DFT-r2SCAN gives CuIn3Sb2Te2 (P-4m2, #115) a shear modulus of 22 GPa and a Young's modulus of 56 GPa.
r²SCAN+rVV10 gives CrNi8 (I4/mmm, #139) a largest atomic moment of 2.32 μB, a magnetisation of 0.87 T, a size of the spin polarisation at Fermi level of 6 % and a lead of parallel spins over the best other order of 27 meV per magnetic atom. Experiment gives CrNi8 (alloy, Fm-3m) a saturation moment per atom of 0.0415 μB (5 K, SQUID magnetometry).
r²SCAN+rVV10 predicts that orthorhombic Zn2SnO4 (100) [spinel (110)] covered by orthorhombic FeAl6 (100) (remark: this method failed a lab check: work of separation) has a work of separation of 2.84 J/m².
r²SCAN+rVV10 with HSE06 band edges gives monoclinic Al2O3 (100) covered by TaN (10-10) [P-6m2] (remark: this method failed a lab check: a barrier's change between two metals on one substrate) an electron barrier of 3.50 eV and a hole barrier of 3.14 eV.
HSE06 with spin–orbit coupling predicts that Zn0.4375Cd0.5625Se/Hg0.3125Cd0.0625Mg0.625S0.3125Se0.6875 on InP(001) has an electron barrier from the first layer into the second of -0.0107 eV, a hole barrier from the first layer into the second of 0.394 eV, a theoretical first layer's gap of 1.68 eV and a theoretical second layer's gap of 2.07 eV.
r²SCAN+rVV10 with HSE06 band edges gives the ZrO2 (101) (tetragonal zirconia structure)/Co (0001) interface an electron barrier of 1.96 eV.
r²SCAN+rVV10 gives hexagonal Mg (0001) covered by bcc Nb (110) a work of separation of 2.60 J/m², a shortest distance across of 2.96 Å and a contact potential of 0.761 eV.
r²SCAN+rVV10 with HSE06 band edges predicts that LaOBr on BiOBr has an electron barrier from the lower sheet into the upper of 2.48 eV.